Computed values

rVV10 predicts that monoclinic C2CuN2S2 (space group P2_1/c) has a cell volume per atom of 17.7 A^3/atom. In experiments on C2CuN2S2 (P-1), the volume is 17.25 Å³/atom (300 K, diffraction).

EAM (force field) gives L12 ZrAl3 (space group Pm-3m) (at 3 GPa) a cell volume per atom of 17.7 A^3/atom. In experiments on ZrAl3 (I4/mmm) at ambient pressure, the volume is 17.34 Å³/atom (diffraction).

r²SCAN predicts that Ga2NAs (space group P3m1) (-0.5% biaxial strain in the (0001) plane) has a phonon-limited basal-plane resistivity at 300 K of 36.84 μΩ·cm, a phonon-limited resistivity along the c axis at 300 K of 58.56 μΩ·cm, a total EPC strength λ of 0.248 and a mean free path le of conduction electrons at 300 K of 15.07 nm.

HSE06 gives tetragonal magnesium bromide (space group I-42d) (in the MgCl2 lattice) a calculated bandgap of 5.41 eV. Experimentally, unstrained MgBr2 (P-3m1) has a band gap of 8.2 eV.